First-principles data

PBEsol predicts that hexagonal Fr3TeS (#174) has a stiffness matrix element C33 of 18.78 GPa, a stiffness matrix element C44 of 8.27 GPa, a highest Γ-point phonon frequency of the simulation cell of 466.1 cm⁻¹, a Poisson's ratio νH in the Hill approximation of 0.306, a longitudinal wave speed cL in a polycrystal of 1.925 km/s and a polycrystalline shear wave velocity of 1.018 km/s.

HSE06 gives tetragonal AgPd2W (#123) (+0.75% biaxial strain in the (001) plane) a mean density of states in a window of roughly ±0.2 eV centred on EF of 0.348 states/eV per atom, an average electron speed at the Fermi level of 7.091 10⁵ m/s, an E_strain of 1.723 meV/atom and an average in-plane normal stress (+ tensile, − compressive) of 2.444 GPa.

PET-OMAD-S (machine-learned potential) predicts that Ba2TaNbO6 (Fm-3m) has a bulk elastic modulus of 183 GPa.

PBEsol gives Hf2LiIn (P4/mmm) a lowest optical-branch frequency at the BZ center (negative for an imaginary mode) of 91.75 cm⁻¹, a phonon-limited in-plane resistivity ρab at 300 K of 34.20 uOhm cm, a ρph(300 K) along c of 30.75 uOhm cm, a dimensionless electron–phonon coupling λel-ph of 0.210 and a mean free path le of conduction electrons at 300 K of 7.999 nm.

HSE06+D3(BJ) predicts that ZrTiSnS6 (P3m1) (-2% uniaxial strain along [11-20]) has a lowest optical-branch frequency at the BZ center (negative for an imaginary mode) of 29.75 cm⁻¹.

HSE06 gives monoclinic YLa4Si2O12 (#8) a mean density of states in a window of roughly ±0.4 eV centred on EF of 0.328 states/eV per atom.

r2SCAN predicts that monoclinic Cd2PbSeTe2 (#8) (-0.75% uniaxial strain along [010]) (remark: without LO-TO splitting) has a highest Γ-point phonon frequency of 181 cm⁻¹.

PET-OMat-S (machine-learned potential) gives hexagonal Pd3Mo (#194) a bulk elastic modulus of 212 GPa.

r2SCAN gives hexagonal Co3Si (#194) (-1.2% uniaxial strain along [0001]) a mean density of states in a window of roughly ±0.2 eV centred on EF of 0.910 states/eV per atom, an E_strain of 2.123 meV/atom and a tension-positive uniaxial stress of -5.721 GPa.

r2SCAN predicts that cubic InZr3B (#221) has a lattice parameter a of 4.657 Å, a ρ_calc of 6.564 g/cc and a mean distance to the closest neighbouring atom of 2.522 Å.

As measured, BaMg2Sb2 (P-3m1) has a volume of 31.92 Å³/atom (diffraction). LDA predicts that BaMg2Sb2 (Fddd) has a cell volume per atom of 31 A^3/atom.

MS1 gives cubic GaAlSc6N2 (#225) a mean density of states in a window of roughly ±0.4 eV centred on EF of 0.443 states/eV per atom and a mixing enthalpy with respect to Pm-3m Sc3GaN and Pm-3m Sc3AlN of 0.489 meV/atom.

PBEsol predicts that BaGa3Al (I4mm) has a mean density of states in a window of roughly ±0.2 eV centred on EF of 0.298 states/eV per atom, a polarization-averaged intraband plasma energy of 4.702 eV, an in-plane Drude plasma frequency of 5.133 eV, an intraband plasma energy for polarisation parallel to the c axis of 3.690 eV, a directionally averaged resistivity–mean free path product of 18.06 10⁻¹⁶ Ω m² and a basal-plane ρλ of 15.48 10⁻¹⁶ Ω m².

SevenNet-l3i5 (machine-learned potential) gives rhombohedral CdBe3SeTe3 (#160) a formation energy per atom of -0.4 eV/atom.

SevenNet-l3i5 (machine-learned potential) predicts that rhombohedral Zn3Cd4S6Se (#160) (-1% biaxial strain in the (0001) plane) has an E_strain of 1.419 meV/atom and an average in-plane normal stress (+ tensile, − compressive) of -0.957 GPa.

vdW-DF2 gives trigonal PbHfS3Te (#156) a cell volume per atom of 30 A^3/atom.

PBEsol+U gives monoclinic OsAsSe (#14) a cell volume per atom of 18 A^3/atom.

MACE-MPA-0 (machine-learned potential) gives tetragonal YLaO2H2 (#115) a cell volume per atom of 13 A^3/atom.

rVV10 predicts that orthorhombic GeH3Cl (#36) (at 3 GPa) (remark: without LO-TO splitting) has a highest Γ-point phonon frequency of 2188 cm⁻¹.

GFN1-xTB (tight binding) predicts that Al4P3As (R-3m) (remark: without LO-TO splitting) has a highest Γ-point phonon frequency of 274 cm⁻¹.

r2SCAN predicts that orthorhombic TiAuAgCs2S4 (#21) has a theoretical lowest direct bandgap of 2.034 eV.

LDA predicts that Sc2ZnAl (P4/mmm) (+3% biaxial strain in the (110) plane, other dimensions held) has a mean density of states in a window of roughly ±0.2 eV centred on EF of 0.703 states/eV per atom and an average electron speed at the Fermi level of 3.297 10⁵ m/s.

PBEsol gives triclinic GaB4As3PSb (#1) (-1.6% uniaxial strain along [100]) a cell volume per atom of 15 A^3/atom.

B3LYP predicts that orthorhombic SnSi3O8 (#47) has a theoretical lowest direct bandgap of 5.470 eV.